First-principles data

Formula, Symmetry, System, lab value, Theory, Remark, Formation energy [eV/atom]
orthorhombic Sn2SiGeO8, "Immm, orthorhombic", -, -, MS2, doubtful: it includes the strain energy of another functional's geometry, -1.89
orthorhombic Hf2ZrSnO8, "Pmmm, orthorhombic", -, -, SevenNet-0 (machine-learned potential), -, -3.04
La2Ni8AlGa, P-6m2, -, -, DFT (PBEsol), -, -0.41
trigonal InBP2, "P3m1, trigonal", -, -, DFT (PBEsol), -, 0.15
orthorhombic ThAl2Pt, "Cmcm, orthorhombic", -, -, DFT (PBEsol), -, -0.81
MgZn2CdO4, Pm, -, -, DFT-LDA, doubtful: it includes the strain energy of another functional's geometry, -1.83
monoclinic BiSbSTe2, "C2/m, monoclinic", -, -, PET-OMAD-S+D3(BJ) (machine-learned potential), -, -0.21
CoAuC2Se2, Pc, -, -, r2SCAN+rVV10, doubtful: it includes the strain energy of another functional's geometry, 0.76
cubic FeAl, "Pm-3m, cubic", -, formation enthalpy = -50 kJ/mol (thermochemical measurement), DFT (PBE), -, -0.31
In4GaP3As2, R3m, -, -, DFT (PBEsol), -, -0.20
rhombohedral In2GaAlO6, "R3, rhombohedral", -, -, DFT-LDA, -, -2.33
orthorhombic ordered Ba0.5Sr0.5Si2, "C222_1, orthorhombic", -, -, DFT (r2SCAN), -, -0.43
ScAl3N4, Pm-3m, -, -, DFT (PBE), -, -1.23
Ga4PAsSb2, Cm, -, -, DFT (PBEsol), -, -0.20
monoclinic ordered Hf0.5Ti0.5O2, "P2_1/m, monoclinic", -, "HfTiO4 (orthorhombic alpha-PbO2 type, disordered, Pbcn): formation enthalpy = -2034 kJ/mol (powder, 298 K, oxide-melt solution calorimetry with tabulated oxide enthalpies)", DFT (PBEsol), doubtful: it includes the strain energy of another functional's geometry, -3.23
ordered inverse spinel Zn2TiO4, -, -, "formation enthalpy = -1649.8 kJ/mol, or -2.4427 eV/atom (tetragonal, 298 K)", DFT-LDA, doubtful: it includes the strain energy of another functional's geometry, -2.39
monoclinic Cd4Mg4Se3Te5, "Pm, monoclinic", -, -, PET-OMat-S (machine-learned potential), -, -0.76
Y6Tl2SiC, Fm-3m, -, -, PET-MAD-S 1.6 (machine-learned potential), -, -0.49
rhombohedral ordered In0.5Ga0.5As, "R3m, rhombohedral", -, -, PET-OMAD-S (machine-learned potential), -, -0.23
monoclinic Bi2Sb2STe5, "Pm, monoclinic", -, -, PBE+D3, doubtful: it includes the strain energy of another functional's geometry, -0.19
monoclinic In2O3, "P2_1/m, monoclinic", -, "In2O3 (C-M2O3 type, Ia-3): formation enthalpy = -926 kJ/mol (298 K)", DFT (PBEsol), -, -1.57
tetragonal SrRuO3, "I4/mcm, tetragonal", -, -, DFT (PBEsol), -, -1.91
rhombohedral TiAl2GaO6, "R3, rhombohedral", -, -, WC, doubtful: it includes the strain energy of another functional's geometry, -2.67
cubic MnRe3Ni8In4, "Pm-3m, cubic", -, -, SevenNet-l3i5 (machine-learned potential), -, 0.18
orthorhombic Al2InGaSe4, "I222, orthorhombic", -, -, DFT (PBEsol), -, -0.45
WC-type MoP, -, -, -, DFT (PBEsol), -, -0.76
triclinic TaNbBr5Cl3, "P1, triclinic", -, -, PET-OMat-S+D3(BJ) (machine-learned potential), -, -1.31
In3Se2S, Cm, "sheet, 1 layer", -, PET-OMat-S+D3(BJ) (machine-learned potential), -, -0.46
orthorhombic TiW2NbO8, "Pmmm, orthorhombic", -, -, DFT (PBEsol), -, -2.37
TaAl, R-3m, -, "TaAl (phase not stated): formation enthalpy = -19.2 kcal/mol, or -0.416 eV/atom (298 K)", PET-OMat-S (machine-learned potential), -, -0.07
tetragonal CrSi2, "I4/mmm, tetragonal", -, "CrSi2 (hexagonal, P6222): formation enthalpy = -100.5 kJ/mol (298 K)", SevenNet-l3i5 (machine-learned potential), -, -0.41
orthorhombic Ba2SnPbHf4O12, "Pmm2, orthorhombic", -, -, revPBE, doubtful: it includes the strain energy of another functional's geometry, -2.80